Computed values

Calculations on BiPOS2 (P4/nmm) (pressurized to 3 GPa) with r2SCAN yield a theoretical E_g of 0.00 eV.
Calculations on HfSn2PtS8 (P3m1) (+3.6% biaxial strain in the (0001) plane, other dimensions held) with evGW0@PBEsol yield a theoretical E_g of 1.29 eV.
Calculations on YRh2Zn3 (P6/mmm) with vdW-DF-cx yield a theoretical E_g of 0.00 eV.
Calculations on Re4Fe7RhSi4 (P-43m) with PBEsol yield a theoretical E_g of 0.00 eV.
With PBEsol, we obtain for Lu2Si2O7 (C2/m) (pressurized to 3 GPa) a theoretical E_g of 4.70 eV. As measured, Lu2Si2O7 (C2/m) at ambient pressure has an optical gap of 7.15 eV (10 K, exciton peak in synchrotron VUV luminescence excitation).
Calculations on WNi5Al4 (P4/mmm) (+1.5% (001) biaxial strain) with HSE06 yield a theoretical E_g of 0.00 eV.
With mTASK, we obtain for S (P3221) (+1% uniaxial strain parallel to [0001]) a theoretical E_g of 3.27 eV. In experiments on unstrained S (Fddd), the band gap is 2.65 eV (298 K).
With PBEsol, we obtain for MoPd4Ag (Pmmm) a theoretical E_g of 0.00 eV.
With PBEsol, we obtain for Y3Co2Si3 (C2/m) a theoretical E_g of 0.00 eV.
Calculations on a sheet of WReSe4 with SCAN yield a theoretical E_g of 0.00 eV.
With HSE06, we obtain for BaSr2MgSb2O (I4mm) a theoretical E_g of 1.40 eV.
With PBEsol+D3, we obtain for ordered Cs0.5K0.5TlSe2 (I4) a theoretical E_g of 1.16 eV.
With LDA+U, we obtain for ordered Sr2Li2As0.5P0.5Bi (P-6m2) a theoretical E_g of 0.79 eV.
With HISS+SOC, we obtain for Sc4SiSe2S (Cmmm) a theoretical E_g of 0.00 eV.
With PBEsol, we obtain for cubic double perovskite Pb2ScTaO6 a theoretical E_g of 2.53 eV.
Calculations on Mo3PtS7Te (Pm) (+1.2% uniaxial strain parallel to [100]) with rev-vdW-DF2 yield a theoretical E_g of 0.00 eV.